formula & space group & system & functional & result & experiment \\
\hline
Y2SbTe & #166 & neutral antimony vacancy, 28-atom host supercell, chemical potentials taken from the elemental phases & SevenNet-0 (machine-learned potential) & E_form 3.2 eV & - \\
ZnTe & F-43m & Ti substituting for Zn, 1 in 16 & PBEsol+DMFT & largest persistent d-electron local moment in the paramagnet 1.955 μB; maximum short-time (τ = 0) d-shell moment 2.160 μB & - \\
Ag3Cu2 & P4/mmm & (101) surface, 11.1 Å film & PET-OMat-S (machine-learned potential) & surface formation energy 1.1 J/m2 & - \\
Zn3AgTi12 & #123 & lithium on the zinc site (site 1 of 2), 1 of 6 replaced & HSE & substitution energy 1.8 eV & - \\
SnCs2Cl2At2 & #139 & (100) surface, thickness t = 13.9 Å & r²SCAN & surface formation energy 0.2 J/m2 & - \\
indium disilicate (In2Si2O7) & #227 & - & GGA-PBEsol & polycrystalline Poisson's ratio ν (Hill average) 0.318; longitudinal sound velocity vl (polycrystalline) 7.844 km s⁻¹; vt (polycrystal) 4.053 km s⁻¹; Debye characteristic temperature from elastic data 635.5 K & - \\
FeNb2 & #140 & cobalt on the iron site, 1 of 8 replaced & HISS & density of electronic states g(E) within roughly 0.4 eV on either side of the Fermi level 0.662 states/eV per atom & - \\
SnZnCa & #216 & (110) surface, thickness t = 4.7 Å & HSE & electron work function 2.8 eV & - \\
Ni2Co4Fe & #8 & - & DFT-LDA & magnetization M 1.4 μB per atom & - \\
cubic calcium metagermanate perovskite & #221 & - & MACE-MPA-0 (machine-learned potential) & volume per atom 11 Å³ per atom & CaGeO3 (Pnma): volume = 10.32 Å³/atom (diffraction) \\
BiZnMg & #12 & 2D sheet, 3 monolayers & HSE06+D3(BJ) & density of electronic states g(E) within roughly 0.2 eV on either side of the Fermi level 0.154 states/eV per atom & - \\
MoW5Ta6 & #71 & - & GGA-PBEsol & volume per atom 16 Å³ per atom & - \\